Relaxed structures from a DFT study of interstitial Cr in SiO2 (P3221)

They can include metastable forms and reference structures, such as a clean host or a free molecule. Learned potentials proposed many of the starting structures, and made any amorphous part.

A periodic cell (CrO48Si24, charge +1, net moment 5 μB), relaxed in DD-RSH-CAM:
73
Lattice="-4.9196 -8.521 0 -9.8392 0 0 0 0 -10.8317" pbc="T T T"
Si -8.55 -6.317 -10.814
O -12.017 -5.864 -10.054
O -7.201 -5.888 -10.083
O -9.655 -2.116 -10.077
O -4.707 -1.78 -10.108
Cr -9.586 -0.004 -10.07
O -4.698 -6.422 -9.782
O -7.127 -2.62 -9.78
O -9.619 -6.755 -9.718
O -2.307 -2.679 -9.743
Si -10.996 -6.475 -8.982
Si -6.115 -6.265 -9.006
Si -8.487 -2.451 -8.994
Si -3.644 -2.217 -9.007
O -11.583 -7.836 -8.398
O -6.425 -7.713 -8.391
O -8.881 -3.761 -8.217
O -4.15 -3.461 -8.173
O -3.35 -0.986 -8.051
O -8.409 -1.178 -8.017
O -10.809 -5.429 -7.799
O -6.007 -5.211 -7.848
Si -7.353 -8.456 -7.296
Si -7.54 -0.039 -7.277
Si -9.875 -4.345 -7.104
Si -5.037 -4.203 -7.086
O -13.437 -7.501 -6.599
O -8.269 -7.383 -6.577
O -10.754 -3.163 -6.515
O -5.957 -3.171 -6.316
O -6.61 -0.681 -6.165
O -1.504 -0.662 -6.236
O -4.101 -5.003 -6.086
O -9.009 -4.992 -5.943
Si -13.471 -6.383 -5.451
Si -10.93 -1.987 -5.455
Si -8.485 -6.377 -5.36
Si -6.087 -1.931 -5.33
O -12.016 -6.212 -4.835
O -9.569 -1.708 -4.681
O -4.664 -1.586 -4.708
O -7.119 -6.145 -4.589
O -9.57 -6.961 -4.351
O -2.215 -2.391 -4.406
O -4.632 -6.817 -4.291
O -7.104 -2.299 -4.165
Si -10.975 -6.604 -3.7
Si -3.597 -2.148 -3.669
Si -6.003 -6.547 -3.53
Si -8.551 -2.128 -3.534
O -4.124 -3.522 -3.064
O -11.491 -7.861 -2.869
O -9.002 -3.503 -2.877
O -6.418 -7.875 -2.752
O -10.814 -5.383 -2.697
O -5.839 -5.371 -2.465
O -3.401 -1.115 -2.47
O -8.508 -0.998 -2.394
Si -9.937 -4.336 -1.903
Si -4.971 -4.172 -1.892
Si -12.423 -8.468 -1.742
Si -2.465 -0.079 -1.723
O -10.955 -3.362 -1.156
O -5.911 -3.097 -1.192
O -8.28 -7.539 -0.959
O -13.27 -7.303 -1.009
O -9.051 -5.058 -0.801
O -3.955 -4.735 -0.786
O -1.564 -0.866 -0.633
O -6.639 -0.669 -0.613
Si -3.53 -6.039 -0.016
Si -11.077 -2.306 -0.003
Si -6.086 -2.04 -0.015

A periodic cell (CrO48Si24, charge -3, net moment 1 μB), relaxed in DD-RSH-CAM:
73
Lattice="-4.9196 -8.521 0 -9.8392 0 0 0 0 -10.8317" pbc="T T T"
Si -5.985 -1.93 -10.689
Si -8.293 -6.306 -10.596
O -11.286 -6.275 -10.399
O -9.504 -1.737 -10.177
O -6.799 -6.057 -10.136
O -4.452 -6.986 -9.95
O -4.559 -1.971 -9.945
O -2.062 -2.439 -9.658
O -7.066 -2.494 -9.618
O -9.077 -6.676 -9.256
Si -5.7 -6.546 -9.081
Si -10.676 -6.504 -9.007
Si -8.476 -2.108 -9.016
Si -3.435 -2.21 -8.877
O -11.201 -7.754 -8.156
O -6.286 -7.778 -8.23
O -9.037 -3.353 -8.183
O -10.878 -5.2 -8.085
O -8.348 -0.858 -8.051
O -5.459 -5.366 -8.049
O -3.769 -3.456 -7.976
O -3.289 -0.938 -7.921
Si -12.276 -8.452 -7.207
Si -7.287 -8.408 -7.162
Si -10.043 -4.164 -7.245
Si -4.7 -4.372 -7.053
O -13.148 -7.392 -6.455
O -8.191 -7.316 -6.452
O -11.031 -3.139 -6.527
O -5.814 -3.405 -6.381
O -6.533 -0.907 -6.249
O -9.214 -4.951 -6.15
O -3.838 -5.095 -5.988
O -1.544 -0.656 -6.024
Si -8.759 -6.27 -5.379
Si -6.072 -2.164 -5.413
Si -1.207 -2.063 -5.353
Si -13.479 -6.545 -5.071
O -9.619 -2.07 -4.684
O -4.707 -1.779 -4.683
O -5.202 -6.378 -4.552
O -9.919 -6.936 -4.539
O -7.621 -5.78 -4.417
O -12.181 -5.889 -4.318
O -7.139 -2.521 -4.291
O -2.276 -2.41 -4.225
O -13.382 -7.975 -4.134
Si -6.392 -6.312 -3.545
Si -8.535 -2.335 -3.538
Si -3.7 -2.221 -3.535
Si -11.099 -6.685 -3.406
O -6.942 -7.716 -2.969
O -4.192 -3.562 -2.856
O -8.862 -3.685 -2.767
Si -13.242 -8.12 -2.531
O -10.556 -5.508 -2.361
O -6.205 -5.177 -2.438
O -8.568 -1.227 -2.42
O -3.607 -1.092 -2.413
O -4.736 -7.387 -1.814
Si -2.639 -0.006 -1.756
Si -5.151 -4.21 -1.738
Si -9.744 -4.375 -1.644
Cr -11.529 -7.338 -1.162
O -10.734 -3.297 -0.999
O -5.934 -3.043 -1.015
O -8.36 -7.52 -0.81
O -1.624 -0.817 -0.824
O -4.286 -5.037 -0.71
Si -3.846 -6.63 -0.635
O -8.811 -4.982 -0.491
O -6.282 -0.517 -0.349
Si -10.905 -2.065 -0.013

A periodic cell (CrO48Si24, charge -3, net moment 3 μB), relaxed in DD-RSH-CAM with forces of up to 0.14 eV/Å left:
73
Lattice="-4.9196 -8.521 0 -9.8392 0 0 0 0 -10.8317" pbc="T T T"
Si -5.929 -1.961 -10.671
Si -8.301 -6.306 -10.567
O -11.221 -6.257 -10.406
O -9.471 -1.726 -10.231
O -6.817 -6.011 -10.098
O -4.477 -6.94 -9.917
O -4.512 -2.168 -9.945
O -2.001 -2.475 -9.653
O -7.052 -2.488 -9.625
O -9.06 -6.664 -9.208
Si -10.663 -6.495 -8.998
Si -5.725 -6.513 -9.045
Si -8.467 -2.087 -9.048
Si -3.379 -2.276 -8.87
O -6.274 -7.779 -8.224
O -9.061 -3.314 -8.218
O -11.213 -7.728 -8.143
O -10.888 -5.185 -8.089
O -8.35 -0.833 -8.09
O -5.472 -5.346 -8.002
O -3.267 -0.96 -7.965
O -3.69 -3.488 -7.914
Si -10.038 -4.146 -7.27
Si -12.296 -8.437 -7.217
Si -7.281 -8.432 -7.181
Si -4.678 -4.368 -7.016
O -13.184 -7.398 -6.454
O -8.183 -7.332 -6.491
O -11.024 -3.152 -6.512
O -5.779 -3.378 -6.358
O -6.555 -0.899 -6.265
O -9.157 -4.934 -6.216
O -1.553 -0.675 -6.026
O -3.837 -5.106 -5.946
Si -8.749 -6.266 -5.445
Si -6.068 -2.13 -5.408
Si -1.217 -2.077 -5.339
Si -13.514 -6.567 -5.059
O -9.939 -6.926 -4.652
O -4.713 -1.716 -4.676
O -9.639 -2.106 -4.649
O -5.227 -6.361 -4.526
O -7.641 -5.789 -4.442
O -12.224 -5.958 -4.263
O -7.137 -2.478 -4.285
O -2.301 -2.415 -4.223
O -13.475 -8.019 -4.148
Si -6.433 -6.307 -3.543
Si -8.53 -2.33 -3.52
Si -3.723 -2.206 -3.533
Si -11.041 -6.711 -3.446
O -6.978 -7.712 -2.962
O -4.246 -3.554 -2.886
O -8.78 -3.681 -2.734
Si -13.33 -8.126 -2.554
O -10.497 -5.474 -2.481
O -6.262 -5.169 -2.441
O -8.606 -1.226 -2.393
O -3.613 -1.1 -2.391
O -4.77 -7.379 -1.775
Si -5.212 -4.186 -1.765
Si -9.717 -4.388 -1.667
Si -2.643 -0.013 -1.736
Cr -11.534 -7.355 -1.132
O -5.991 -3.005 -1.062
O -10.722 -3.317 -1.028
O -8.331 -7.536 -0.76
O -1.615 -0.842 -0.837
O -4.357 -4.994 -0.714
Si -3.904 -6.573 -0.601
O -8.823 -5.007 -0.494
O -6.067 -0.501 -0.258
Si -10.879 -2.087 -0.036

A periodic cell (CrO48Si24, charge -4, net moment 2 μB), relaxed in DD-RSH-CAM with forces of up to 0.11 eV/Å left:
73
Lattice="-4.9196 -8.521 0 -9.8392 0 0 0 0 -10.8317" pbc="T T T"
Si -8.838 -6.235 -10.796
Si -6.179 -2.07 -10.787
O -11.845 -6.271 -10.671
Si -10.675 -1.72 -10.616
Si -3.643 -6.19 -10.437
O -7.433 -5.949 -10.147
O -4.817 -1.646 -10.082
O -2.268 -2.069 -9.875
O -9.765 -2.774 -9.656
O -7.128 -2.669 -9.662
O -9.786 -6.671 -9.623
Si -6.252 -6.703 -9.27
Si -11.352 -6.298 -9.105
Si -3.603 -2.015 -9.092
O -13.088 -5.775 -8.859
Si -8.475 -2.525 -8.821
O -5.676 -5.378 -8.467
O -3.846 -3.406 -8.407
O -11.522 -7.695 -8.228
O -10.844 -5.094 -8.112
O -8.403 -1.116 -8.056
O -7.064 -7.292 -7.933
O -3.581 -0.944 -7.892
Si -4.556 -4.621 -7.668
O -8.576 -3.667 -7.696
Si -7.384 -0.161 -7.293
Si -7.647 -8.425 -7.053
Si -9.922 -4.315 -7.129
O -5.552 -3.653 -6.687
O -6.361 -1.131 -6.532
O -3.791 -5.315 -6.42
O -10.816 -3.175 -6.438
O -13.133 -7.878 -6.181
O -1.58 -0.68 -6.229
O -9.433 -5.267 -5.958
O -8.569 -7.743 -5.926
Si -6.028 -2.495 -5.76
Si -13.411 -6.509 -5.426
Si -1.166 -1.979 -5.418
Si -8.695 -6.375 -5.127
O -7.351 -2.95 -4.958
O -7.272 -5.806 -4.667
O -4.885 -2.097 -4.706
O -9.639 -1.737 -4.637
O -4.858 -6.714 -4.501
O -12.146 -6.146 -4.529
O -2.32 -2.338 -4.376
O -9.648 -6.669 -3.889
Si -8.367 -2.356 -3.879
Si -6.152 -6.353 -3.652
Si -3.725 -2.197 -3.629
Si -11.102 -6.307 -3.332
O -7.514 -1.257 -3.138
O -6.882 -7.611 -3.039
O -8.896 -3.482 -2.886
O -3.963 -3.499 -2.754
O -3.737 -0.907 -2.702
O -11.019 -4.901 -2.6
O -5.765 -5.294 -2.528
O -11.54 -7.501 -2.42
Si -7.771 -8.339 -1.907
Si -7.587 -0.161 -1.948
O -13.981 -8.256 -1.817
Si -9.983 -3.981 -1.784
Si -4.892 -4.24 -1.674
O -8.749 -7.327 -1.159
O -5.918 -3.175 -1.077
O -10.696 -2.753 -1.13
O -1.852 -0.43 -0.903
O -9.225 -4.887 -0.74
O -6.868 -0.843 -0.678
O -4.002 -4.809 -0.521
Cr -5.135 -7.975 -0.18

A periodic cell (CrO48Si24, charge -4, net moment 4 μB), relaxed in DD-RSH-CAM with forces of up to 0.11 eV/Å left:
73
Lattice="-4.9196 -8.521 0 -9.8392 0 0 0 0 -10.8317" pbc="T T T"
Si -1.138 -1.671 -10.703
Cr -4.833 -7.922 -10.578
O -11.808 -6.056 -10.347
O -7.265 -6.032 -10.269
Si -3.6 -5.789 -10.18
O -4.84 -1.757 -10.093
O -9.561 -6.973 -9.898
O -9.814 -2.655 -9.774
O -7.201 -2.68 -9.788
O -2.309 -2.25 -9.641
Si -10.866 -6.457 -9.151
Si -6.232 -6.582 -9.068
Si -8.535 -2.412 -8.962
Si -3.686 -1.937 -8.99
O -3.493 -5.109 -8.721
O -5.869 -5.114 -8.475
O -8.394 -0.92 -8.341
O -11.415 -7.654 -8.232
O -10.44 -5.266 -8.176
O -3.647 -0.575 -8.128
O -4.124 -2.978 -7.89
O -7.081 -7.064 -7.716
O -8.554 -3.436 -7.724
Si -4.639 -4.51 -7.62
Si -7.366 -0.162 -7.392
Si -7.626 -8.385 -7.086
Si -9.692 -4.36 -7.125
O -6.457 -1.269 -6.706
O -1.587 -0.892 -6.538
O -3.948 -5.374 -6.383
O -5.768 -3.857 -6.446
O -10.756 -3.434 -6.366
O -13.072 -7.893 -6.255
O -8.984 -5.312 -6.079
O -8.44 -7.877 -5.79
Si -6.236 -2.558 -5.761
Si -1.29 -2.116 -5.561
Si -13.403 -6.55 -5.449
Si -8.525 -6.443 -5.088
O -7.612 -2.851 -4.977
O -2.585 -2.414 -4.698
O -5.179 -2.048 -4.669
O -12.115 -6.136 -4.601
O -9.912 -1.753 -4.593
O -4.723 -6.928 -4.419
O -7.145 -6.038 -4.405
O -9.642 -6.56 -3.985
Si -8.606 -2.331 -3.857
Si -3.873 -2.159 -3.793
Si -5.952 -6.577 -3.477
Si -11.092 -6.329 -3.395
O -7.831 -1.213 -3.068
O -3.737 -0.775 -3.036
O -9.03 -3.526 -2.896
O -6.497 -7.901 -2.795
O -3.991 -3.412 -2.822
O -11.446 -7.609 -2.561
O -11.083 -5.008 -2.519
O -5.554 -5.434 -2.442
Si -7.741 -8.514 -1.97
Si -7.568 -0.12 -1.919
Si -4.809 -4.215 -1.705
Si -10.059 -4.033 -1.749
O -13.794 -7.972 -1.486
O -8.545 -7.236 -1.438
O -5.94 -3.235 -1.148
O -10.813 -2.822 -1.134
O -2.465 -0.956 -0.832
O -9.215 -4.91 -0.719
O -6.755 -0.843 -0.736
O -3.86 -4.635 -0.531
Si -8.629 -6.285 -0.162
Si -6.171 -2.13 -0.019

A periodic cell (CrO48Si24, charge +4, net moment 4 μB), relaxed in DD-RSH-CAM with forces of up to 0.14 eV/Å left:
73
Lattice="-4.9196 -8.521 0 -9.8392 0 0 0 0 -10.8317" pbc="T T T"
Si -6.05 -2.148 -10.809
O -12.06 -5.948 -10.198
O -9.707 -1.925 -10.095
O -4.686 -1.799 -10.099
O -7.214 -5.819 -10.026
Cr -9.832 0 -9.953
O -2.312 -2.739 -9.914
O -9.6 -6.721 -9.795
O -4.773 -6.606 -9.78
O -7.155 -2.525 -9.702
Si -10.961 -6.347 -9.091
Si -3.619 -2.345 -9.072
Si -6.176 -6.272 -8.954
Si -8.505 -2.24 -8.988
O -6.395 -7.869 -8.55
O -8.56 -0.66 -8.463
O -11.453 -7.641 -8.323
O -4.144 -3.636 -8.326
O -10.799 -5.108 -8.118
O -3.26 -1.185 -8.052
O -8.928 -3.302 -7.941
O -5.975 -5.337 -7.734
Si -12.5 -8.321 -7.371
Si -2.483 -0.01 -7.364
Si -9.951 -4.238 -7.112
Si -5.02 -4.192 -7.118
O -8.346 -7.44 -6.735
O -13.487 -7.287 -6.705
O -5.918 -3.065 -6.478
O -10.939 -3.206 -6.377
O -6.858 -0.729 -6.326
O -1.519 -0.614 -6.243
O -9.158 -5.096 -6.061
O -4.089 -4.821 -6.008
Si -8.661 -6.487 -5.46
Si -3.689 -6.261 -5.461
Si -10.939 -1.923 -5.486
Si -6.193 -1.893 -5.456
O -12.101 -6.151 -4.792
O -7.304 -6.303 -4.675
O -4.809 -1.499 -4.69
O -9.72 -1.667 -4.561
O -9.756 -7.077 -4.444
O -4.749 -6.777 -4.408
O -2.351 -2.363 -4.359
O -7.2 -2.303 -4.308
Si -11.086 -6.625 -3.672
Si -6.123 -6.553 -3.661
Si -8.589 -2.225 -3.566
Si -3.864 -2.046 -3.553
O -8.988 -3.665 -3.057
O -4.285 -3.431 -2.971
O -6.344 -7.88 -2.785
O -11.771 -7.777 -2.78
O -6.063 -5.319 -2.656
O -10.806 -5.453 -2.636
O -3.3 -1.086 -2.435
O -8.541 -1.216 -2.325
Si -9.914 -4.344 -1.97
Si -5.094 -4.325 -1.92
Si -7.327 -8.484 -1.724
Si -7.553 -0.155 -1.7
O -10.87 -3.193 -1.347
O -4.026 -5.188 -1.079
O -8.214 -7.402 -1.018
O -5.909 -3.392 -0.942
O -9.052 -4.916 -0.762
O -6.489 -0.848 -0.768
O -13.446 -7.839 -0.592
O -1.46 -0.671 -0.521
Si -13.417 -6.263 -0.058
Si -11.088 -2.27 -0.119
Si -8.537 -6.211 -0.015

A periodic cell (CrO48Si24, charge -3, net moment 3 μB), relaxed in DD-RSH-CAM:
73
Lattice="-4.9196 -8.521 0 -9.8392 0 0 0 0 -10.8317" pbc="T T T"
Si -10.842 -2.059 -10.825
O -10.983 -6.376 -10.578
Si -8.311 -6.351 -10.602
Si -6.028 -2.043 -10.586
O -6.797 -6.088 -10.19
O -9.48 -1.703 -10.093
O -4.465 -6.936 -9.907
O -4.575 -2.006 -9.909
O -2.059 -2.474 -9.7
O -7.084 -2.654 -9.521
O -8.988 -6.636 -9.174
Si -10.608 -6.504 -9.089
Si -5.738 -6.49 -9.062
Si -3.406 -2.218 -8.881
Si -8.466 -2.128 -8.939
O -10.917 -5.163 -8.253
O -11.207 -7.702 -8.227
O -6.285 -7.681 -8.132
O -5.528 -5.247 -8.095
O -9.089 -3.317 -8.084
O -8.281 -0.857 -8.018
O -3.22 -0.924 -7.969
O -3.752 -3.428 -7.938
Si -10.106 -4.234 -7.269
Si -12.232 -8.39 -7.222
Si -7.25 -8.441 -7.116
Si -4.744 -4.316 -7.052
O -13.107 -7.331 -6.474
O -11.137 -3.294 -6.499
O -5.819 -3.318 -6.357
O -8.209 -7.477 -6.299
O -9.278 -5.12 -6.253
O -6.42 -0.791 -6.277
O -1.457 -0.769 -6.068
O -3.932 -5.096 -5.995
Si -11.038 -2.183 -5.364
Si -6.017 -2.045 -5.413
Si -8.842 -6.354 -5.341
Si -13.543 -6.539 -5.079
O -9.583 -2.338 -4.765
O -4.638 -1.705 -4.689
O -5.287 -6.413 -4.58
O -10.056 -6.926 -4.504
O -7.719 -5.801 -4.377
O -7.09 -2.295 -4.27
O -13.429 -7.993 -4.196
O -12.346 -5.825 -4.229
O -2.249 -2.411 -4.191
Si -8.521 -2.332 -3.569
Si -6.451 -6.314 -3.544
Si -3.682 -2.217 -3.529
Si -11.125 -6.395 -3.326
O -6.972 -7.715 -2.926
O -4.254 -3.546 -2.892
O -10.458 -5.004 -2.808
Si -13.351 -8.197 -2.601
O -8.49 -3.597 -2.624
O -8.942 -1.222 -2.531
O -6.209 -5.19 -2.44
O -3.589 -1.132 -2.362
O -4.72 -7.323 -1.825
Si -9.597 -4.285 -1.72
Si -5.157 -4.223 -1.75
Si -2.62 -0.04 -1.714
Cr -11.562 -7.56 -1.17
O -10.578 -3.267 -0.974
O -5.932 -3.085 -0.967
O -4.223 -5.027 -0.754
O -1.562 -0.812 -0.806
O -8.391 -7.63 -0.737
Si -3.864 -6.626 -0.598
O -8.792 -5.091 -0.604
O -6.459 -0.63 -0.153

A periodic cell (CrO48Si24, charge -1, net moment 3 μB), relaxed in DD-RSH-CAM with forces of up to 0.16 eV/Å left:
73
Lattice="-4.9196 -8.521 0 -9.8392 0 0 0 0 -10.8317" pbc="T T T"
Si -8.371 -6.222 -10.774
Si -6.251 -2.149 -10.817
Si -1.198 -2.041 -10.775
O -11.727 -5.742 -10.453
Cr -13.598 -8.298 -10.448
O -6.966 -6.021 -10.069
O -4.854 -1.838 -10.103
O -9.655 -1.755 -9.974
O -9.461 -6.635 -9.676
O -7.241 -2.745 -9.701
O -2.336 -2.416 -9.74
O -4.728 -7.215 -9.229
Si -10.96 -6.361 -9.198
Si -3.762 -2.293 -9.027
Si -8.561 -2.34 -8.928
Si -6.097 -6.628 -8.845
O -11.579 -7.724 -8.587
O -4.143 -3.697 -8.391
O -6.988 -7.818 -8.255
O -9.107 -3.581 -8.148
O -10.955 -5.348 -7.966
O -8.291 -1.084 -8
O -3.697 -1.216 -7.851
O -5.965 -5.456 -7.745
Si -12.294 -8.465 -7.35
Si -4.957 -4.365 -7.186
Si -10.075 -4.336 -7.124
Si -2.827 -0.085 -7.131
O -13.183 -7.491 -6.489
O -11.044 -3.268 -6.461
O -5.793 -3.218 -6.462
O -6.351 -0.686 -6.385
O -8.651 -7.581 -6.336
O -3.933 -5.003 -6.14
O -1.79 -0.774 -6.125
O -9.19 -5.061 -6.036
Si -5.986 -1.963 -5.504
Si -13.391 -6.359 -5.381
Si -1.257 -2.082 -5.399
Si -8.717 -6.389 -5.271
O -9.639 -1.858 -4.821
O -7.261 -6.084 -4.674
O -4.636 -1.646 -4.723
O -4.784 -6.774 -4.463
O -12.063 -6.204 -4.549
O -7.139 -2.34 -4.476
O -2.235 -2.467 -4.209
O -9.695 -6.804 -4.136
Si -6.119 -6.513 -3.654
Si -8.508 -2.053 -3.712
Si -3.66 -2.158 -3.574
Si -11.091 -6.559 -3.281
O -4.233 -3.505 -2.976
O -6.544 -7.862 -2.914
O -8.412 -0.718 -2.88
O -8.852 -3.282 -2.756
O -11.08 -8.078 -2.651
O -5.915 -5.392 -2.537
O -10.578 -5.22 -2.528
O -3.476 -1.084 -2.412
O -12.601 -6.509 -2.137
Si -7.442 -8.505 -1.772
Si -12.481 -8.32 -1.843
Si -9.737 -4.161 -1.756
Si -5.058 -4.247 -1.835
O -6.046 -3.198 -1.155
O -8.289 -7.395 -1.024
O -10.749 -3.187 -0.983
O -8.793 -4.865 -0.672
O -4.069 -4.791 -0.721
O -1.56 -0.693 -0.7
Si -13.031 -6.162 -0.559
O -6.995 -0.849 -0.549

A periodic cell (CrO48Si24, charge -2, net moment 4 μB), relaxed in HSE06 with forces of up to 0.19 eV/Å left:
73
Lattice="-4.9196 -8.521 0 -9.8392 0 0 0 0 -10.8317" pbc="T T T"
Si -8.596 -6.423 -10.714
Si -10.806 -1.881 -10.739
Si -5.92 -1.874 -10.671
O -12.03 -6.262 -10.351
O -7.14 -6.184 -10.09
O -9.384 -1.482 -10.112
O -4.43 -1.826 -10.022
O -4.633 -6.791 -9.69
O -9.58 -6.977 -9.58
O -1.948 -2.407 -9.564
O -6.963 -2.43 -9.542
Si -11.09 -6.649 -9.095
Si -6.026 -6.512 -8.952
Si -8.443 -2.17 -8.991
Si -3.408 -2.263 -8.881
O -9.144 -3.569 -8.616
O -11.618 -7.92 -8.291
O -6.448 -7.849 -8.168
O -3.9 -3.633 -8.235
O -10.956 -5.381 -8.108
O -5.899 -5.282 -7.943
O -8.426 -1.243 -7.677
O -3.329 -1.144 -7.714
Si -9.92 -4.351 -7.441
Si -4.843 -4.351 -7.121
Si -7.527 -0.042 -7.061
Si -2.348 -0.081 -7.006
O -8.722 -5.058 -6.619
O -10.8 -3.361 -6.53
O -13.374 -7.488 -6.388
O -5.799 -3.235 -6.404
O -8.146 -7.569 -6.162
O -3.884 -5.105 -6.145
O -6.453 -0.707 -6.057
O -1.323 -0.836 -6.022
Si -8.73 -6.224 -5.498
Si -10.803 -2.26 -5.357
Si -5.919 -2.036 -5.344
Si -3.833 -6.498 -5.075
O -10.241 -6.379 -5.07
O -5.444 -6.211 -4.747
O -9.361 -2.285 -4.674
O -4.455 -1.724 -4.738
O -12.482 -5.782 -4.212
O -7.869 -5.823 -4.199
O -2.063 -2.586 -4.226
O -6.867 -2.415 -4.093
O -13.693 -7.844 -3.986
Si -11.046 -6.286 -3.604
Si -3.499 -2.308 -3.585
Si -6.456 -6.256 -3.544
Si -8.338 -2.343 -3.424
O -6.644 -7.73 -2.884
O -4.134 -3.598 -2.892
O -10.722 -4.876 -2.775
Si -12.997 -8.151 -2.555
O -8.503 -3.662 -2.53
O -8.62 -1.191 -2.359
O -3.393 -1.174 -2.43
O -6.07 -5.265 -2.328
Cr -10.702 -8.015 -1.97
Si -2.529 -0.001 -1.762
Si -9.782 -4.186 -1.72
Si -5.059 -4.178 -1.705
O -13.794 -7.318 -1.337
O -8.555 -7.535 -1.08
O -10.654 -3.02 -1.02
O -5.896 -3.009 -1.01
O -4.114 -4.847 -0.577
O -1.595 -0.561 -0.591
O -9.2 -5.094 -0.518
O -6.282 -0.453 -0.356
Si -3.703 -6.344 -0.104

A periodic cell (CrO48Si24, charge -2, net moment 4 μB), relaxed in DD-RSH-CAM with forces of up to 0.14 eV/Å left:
73
Lattice="-4.9196 -8.521 0 -9.8392 0 0 0 0 -10.8317" pbc="T T T"
Si -10.841 -1.929 -10.75
Si -8.615 -6.451 -10.727
Si -5.934 -1.908 -10.67
O -12.109 -6.289 -10.28
O -9.472 -1.512 -10.066
O -7.219 -6.182 -10.023
O -4.509 -1.855 -9.933
O -9.655 -6.972 -9.659
O -4.722 -6.769 -9.726
O -7.04 -2.391 -9.599
O -2.026 -2.418 -9.623
Si -11.104 -6.621 -9.086
Si -8.473 -2.131 -8.988
Si -6.062 -6.473 -8.938
Si -3.427 -2.252 -8.864
O -9.11 -3.513 -8.532
O -11.594 -7.848 -8.225
O -10.89 -5.345 -8.155
O -6.449 -7.77 -8.104
O -3.872 -3.584 -8.147
O -5.852 -5.236 -7.977
O -3.282 -1.101 -7.762
O -8.405 -1.16 -7.734
Si -9.873 -4.364 -7.425
Si -4.821 -4.356 -7.101
Si -7.503 -0.026 -7.051
Si -2.328 -0.075 -7.004
O -8.694 -5.13 -6.657
O -10.743 -3.421 -6.484
O -5.77 -3.279 -6.357
O -13.314 -7.521 -6.296
O -3.889 -5.16 -6.158
O -8.116 -7.61 -6.114
O -1.319 -0.899 -6.085
O -6.454 -0.772 -6.107
Si -8.691 -6.246 -5.502
Si -10.831 -2.291 -5.367
Si -5.952 -2.066 -5.347
O -10.199 -6.341 -5.083
Si -3.814 -6.495 -5.044
O -5.433 -6.215 -4.765
O -4.536 -1.74 -4.692
O -9.44 -2.29 -4.62
O -2.142 -2.569 -4.303
O -12.441 -5.784 -4.232
O -7.835 -5.845 -4.214
O -6.947 -2.404 -4.147
O -13.73 -7.767 -3.916
Si -10.999 -6.221 -3.638
Si -6.425 -6.24 -3.559
Si -3.522 -2.274 -3.595
Si -8.375 -2.331 -3.429
O -10.662 -4.796 -2.868
O -6.619 -7.664 -2.835
O -4.106 -3.528 -2.832
Si -13.024 -8.15 -2.533
O -8.489 -3.614 -2.497
O -3.357 -1.105 -2.513
O -6.023 -5.216 -2.398
O -8.641 -1.173 -2.401
Cr -10.677 -7.991 -1.964
Si -7.416 -8.515 -1.778
Si -9.758 -4.192 -1.743
Si -5.029 -4.185 -1.707
O -13.784 -7.383 -1.272
O -8.507 -7.581 -1.042
O -10.622 -3.088 -0.974
O -5.854 -3.076 -0.945
O -1.593 -0.644 -0.657
O -9.196 -5.173 -0.611
O -4.099 -4.911 -0.631
O -6.234 -0.525 -0.429
Si -3.739 -6.374 -0.089
